DFT results

Calculations on monoclinic SrCaSnPbTe4 in P2/m (+1% [010] uniaxial strain) with HSE06 yield an atomic volume of 34.7 Å^3/atom.
With r²SCAN, we obtain for rhombohedral FrCrF6 in R-3m (spins antiparallel between neighbouring (10-11) planes) an atomic volume of 18.0 Å^3/atom.
With r²SCAN, we obtain for orthorhombic ScPtAuCu in Pmmm (under biaxial strain of +2.25% in the (001) plane) an atomic volume of 16.2 Å^3/atom.
Calculations on hexagonal TaCu5 in P-62m (+3% [0001] uniaxial strain) with r²SCAN yield an atomic volume of 12.9 Å^3/atom.
With r2SCAN+D3(BJ), we obtain for monoclinic C10H8N2S2 in P21/c an atomic volume of 10.5 Å^3/atom. In the lab, it shows a volume of 10.94 Å³/atom (153 K, diffraction).
With CHGNet 0.3.0 (machine-learned potential), we obtain for CuBSSe in Cc (at 4 GPa) an atomic volume of 14.9 Å^3/atom.
With PBEsol, we obtain for tetragonal MoNi4 in I4/m (-0.75% [110] uniaxial strain) an atomic volume of 11.2 Å^3/atom. As measured, unstrained MoNi4 (I4/m) has a volume of 11.66 Å³/atom (diffraction).
With HSE12s, we obtain for Ru7In3 in C2/m an atomic volume of 15.1 Å^3/atom.
Calculations on SrSnS3 in Cmcm with r²SCAN yield an atomic volume of 23.1 Å^3/atom.
With PBEsol, we obtain for rhombohedral Al3VO7 in R3m an atomic volume of 11.0 Å^3/atom.
With SevenNet-0 (machine-learned potential), we obtain for trigonal MgHfF6 in P-31c an atomic volume of 14.4 Å^3/atom.
With SevenNet-0 (machine-learned potential), we obtain for IrNi6Cu in P4/mmm an atomic volume of 11.4 Å^3/atom.